Crystal, Space group, Theory, E_form [eV/atom], expt.
CsKTa2S6, "P3m1, trigonal", r²SCAN+rVV10, -1.31, -
Cu3AsSe4, "I-42m, tetragonal", r2SCAN, -0.19, "formation enthalpy -150 kJ/mol, or -0.19 eV per atom (at 298 K, by electromotive force measurements)"
D03 Fe3Ga, "Fm-3m, cubic", r2SCAN, -0.06, -
Ni2TeO6, "P312, trigonal", r²SCAN+U, -1.04, -